* Tl2ZnF4 (I4/mmm, No. 139): HSE06 heat of formation -2.1 eV atom⁻¹
* Ag3GeF7 (R3m, No. 160): HSE06+BSE E_b^exc of the direct-exciton ground state 0.981 eV
* wurtzite aluminum nitride (P63mc, No. 186): PBEsol cell volume per atom 10 A^3/atom [experimental value: volume = 10.43 Å³/atom (diffraction)]
* Eu2H3Cl (P-3m1, No. 164), (0001)-plane biaxial strain: +2.4%, cell clamped out of plane: LDA net magnetic moment μ 2.3 μB per atom